Calculated properties

| Compound | Symmetry | System | Theory | Remark | Result | measured |
|---|---|---|---|---|---|---|
| rock salt lead monoselenide | #225 | - | PET-MAD-S 1.6 (machine-learned potential) | - | volume 29.6 A^3/atom | volume 28.71 Å³/atom (diffraction) |
| monoclinic ordered Ge0.7Si0.3 | #8 | neutral Ge_{i} center, in the silicon-rich limit, using a cell of 30 atoms | DFT (PBE) | doubtful: it includes the strain energy of another functional's geometry | E_form 3.49 eV | - |
| monoclinic Mo4 S2 Se3 Te3 | #6 | - | DFT (PBE) | - | density of states within about 0.4 eV of the Fermi energy 0.355 states/eV per atom | - |
| orthorhombic ordered W0.5Mo0.5Te2 | #31 | - | r²SCAN+SOC | doubtful: it includes the strain energy of another functional's geometry | E_form -0.16 eV per atom | - |
| monoclinic ordered In0.5Ga0.5Se | #6 | two-dimensional crystal, 1 ML | PBE+D3(BJ) | - | cleavage energy 0.30 J/m2 | - |
| C54 titanium disilicide | - | - | RPBE | - | density of states within about 0.2 eV of the Fermi energy 0.371 states/eV per atom | - |
| B1 potassium fluoride | - | (110) surface plane, slab thickness = 9.4 Å | r2SCAN meta-GGA | - | ionization potential (IP) 5.95 eV | KF (Fm-3m): ionisation energy 10.44 eV (photoelectric threshold) |
| rhombohedral thallium arsenic selenide | #160 | - | r2SCAN meta-GGA | - | lattice constant a 10.07 Å; unit cell dimension c 7.201 Å | a = 9.87, c = 7.094 Å (single crystal, single-crystal X-ray diffraction) |
| MnCr2S4 | I41/amd | In substituting for Mn, 1 in 4 | DFT (PBE) | - | substitutional energy 0.63 eV | - |
| triclinic Ge1 N8 Si2 Sn1 Zn4 | #1 | - | DFT (PBEsol) | - | volume 11.3 A^3/atom | - |
| orthorhombic lithium selenoindate | - | neutral V_{In} center, 32 atoms per supercell | DFT (PBEsol) | - | M_tot per cell 0.999 μ_B; highest spin magnetic moment among all atomic sites 0.250 μ_B | - |
| tetragonal N3 Nb1 Ti2 | #139 | (001) surface plane, slab thickness = 19.2 Å | rVV10 | - | density of states within about 0.2 eV of the Fermi energy 0.461 states/eV per atom | - |
| monoclinic hafnium(IV) oxide | - | (001) surface plane, slab thickness = 5.2 Å | DFT (PBE) | - | electron affinity (EA) 2.70 eV | HfO2 (phase not stated): electron affinity 2.5 eV |
| WMoSi4 | P21/m | Bi substituting for Si (next to 3 Mo, 5 Si and 2 W), 6.25% Bi | r2SCAN meta-GGA | - | lattice constant a 4.584 Å; lattice parameter b 4.599 Å; unit cell dimension c 7.963 Å; mean distance between the dopant and its 10 nearest neighbours 2.757 Å; volume change per atom 4.347 % | - |
| Al6 S2 Se1 Te3 | - | two-dimensional crystal | LAK | doubtful: it includes the strain energy of another functional's geometry | E_form -0.59 eV per atom | - |
| BP | - | sheet | DFT (PBE) | - | electron affinity (EA) 4.23 eV | - |
| hexagonal tantalum(III) nitride | #189 | (10-10) surface plane, slab thickness = 6.0 Å | DFT (PBEsol) | - | density of states within about 0.2 eV of the Fermi energy 0.543 states/eV per atom | - |
| tetragonal Nb1 O4 V1 | #109 | (110) surface plane, slab thickness = 4.7 Å | WC | - | ionization potential (IP) 5.04 eV | - |
| SrAlSi | P-6m2 | Ga substituting for Si, 1 in 8 | SCAN | doubtful: it includes the strain energy of another functional's geometry | substitutional energy -0.14 eV | - |
| tetragonal Co2 La2 O3 Se2 | #139 | (100) surface plane, slab thickness = 6.0 Å | DFT (PBEsol) | not the ground state | electron work function 3.35 eV | - |
| cubic Os1 Ta2 V1 | #225 | neutral v_{Ta} center, 32 atoms per supercell | DFT (PBE) | - | average outward breathing displacement of the defect's nearest neighbours -0.033 Å; largest host-atom relaxation distance 0.106 Å | - |
| InGa2P3 | Imm2 | (010) surface, 11.8 Å film | DFT (PBE) | - | electron affinity (EA) 4.38 eV | - |
| Ge5Si | P3m1 | B substituting for Si (site 2 of 2), 1 in 6 | r2SCAN meta-GGA | - | lattice constant a 3.929 Å; unit cell dimension c 19.54 Å; mean distance between the dopant and its 4 nearest neighbours 2.150 Å; volume change per atom -2.294 % | - |
| orthorhombic B4 Fe2 Mo1 | #71 | - | r2SCAN meta-GGA | - | density of states within about 0.2 eV of the Fermi energy 0.397 states/eV per atom; spin polarisation in the vicinity of the Fermi level -44.73 %; highest spin magnetic moment among all atomic sites 1.156 μ_B | - |